DFT results

Crystal, Space group, Theory, Result, experimental value
TlGaO3, P63/mmc, HSE06, computed band gap 1.75 eV, -
Fe2O3, P-31c, r2SCAN+U, V/N 10.7 A^3/atom, Fe2O3 (R-3c): volume = 10.06 Å³/atom (diffraction)
Zn3InN3, "P-4m2, #115", r2SCAN, computed band gap 0.00 eV, -
InGaS, P3m1, r2SCAN+rVV10, ρ 5.58 g/cm^3; decomposition energy (negative if stable) 198 meV/atom; atomization energy per atom 3.24 eV per atom; Fermi-level density of states 0.28 per eV per atom, -